BaSrF4 in P4/mmm by DFT-PBE => calculated smallest direct gap 6.673 eV
magnesium tin nitride in No. 156 by DFT-HSE06 => calculated smallest direct gap 0.570 eV [measured: MgSnN2 (alloy, Fm-3m): band gap 2.3 eV]
TaSbO5 in No. 107, at p = 7.5 GPa by HSE06@PBE => calculated smallest direct gap 3.795 eV
Al2PSb in P3m1 by HSEsol => calculated smallest direct gap 0.816 eV
ZnMg5O6 in No. 12, strained +3% in shear between [001] and [010] by r²SCAN+rVV10 => calculated smallest direct gap 4.584 eV
ZrSiC2 in No. 186 by DFT-PBEsol => calculated smallest direct gap 0.683 eV
hafnium zirconate in No. 115, at the lattice parameters of HfTiO4 by DFT-PBE => calculated smallest direct gap 4.552 eV
Zr2GeSiO8 in No. 82, +2% biaxial (100) strain at constant perpendicular cell length by HSE06@PBE => calculated smallest direct gap 5.965 eV
Mo2Se3Te in P3m1, -0.75% biaxial strain in the (0001) plane by GW (G0W0@PBE) (remark: doubtful) => calculated smallest direct gap 1.589 eV [measured: Mo2Se3Te (alloy, P63/mmc): optical gap 1.42 eV (1 layer, photoluminescence peak)]
Mg2STe in No. 156, -2% (11-20) biaxial strain by PBE0@PBE => calculated smallest direct gap 3.006 eV
PbGeC2 in P-4m2, +2% uniaxial strain along [110] by HSE06@PBE => calculated smallest direct gap 1.023 eV
B3As3N8 in No. 6 by DFT-PBE => calculated smallest direct gap 0.920 eV
SnSi4C5 in No. 156 by vdW-DF-C09 => calculated smallest direct gap 2.391 eV
argutite (germanium oxide) by HSEsol => calculated smallest direct gap 3.615 eV [measured: band gap 4.68 eV (rutile)]
Rb5Cl3Br2 in No. 71 by optB88-vdW => calculated smallest direct gap 4.420 eV
VTa3O10 in No. 6, at p = 6 GPa by PBEsol+U => calculated smallest direct gap 1.880 eV
Ba2H3NO6 in P-62m by GW (G0W0@PBE) => calculated smallest direct gap 5.781 eV
sodium aluminum iodide, ultrathin sheet by DFT-HSE06 => calculated smallest direct gap 2.787 eV
α-ZnP2 in P43212 by HSE06@PBE => calculated smallest direct gap 2.292 eV [measured: smallest direct gap 2.46 eV (optical spectra)]
Mg2Na2CS in No. 99 by HSE06@PBE => calculated smallest direct gap 1.633 eV
Al2BiLuO6 in No. 146, +2.4% (0001) biaxial strain by HSE06@PBE => calculated smallest direct gap 4.033 eV
MoW3O12 in No. 8, at p = 7.5 GPa by HSE06@PBE (remark: doubtful: the cells may differ in a second way, such as a distortion that only some of them made, so their differences needn't come from the stated change) => calculated smallest direct gap 2.872 eV
AlFeO3 in No. 155, at p = 4 GPa by HSE03 => calculated smallest direct gap 3.642 eV, largest spin moment on one atom 3.911 μB
Al4PbSrTe8 in No. 89 by HSE06@PBE => calculated smallest direct gap 2.268 eV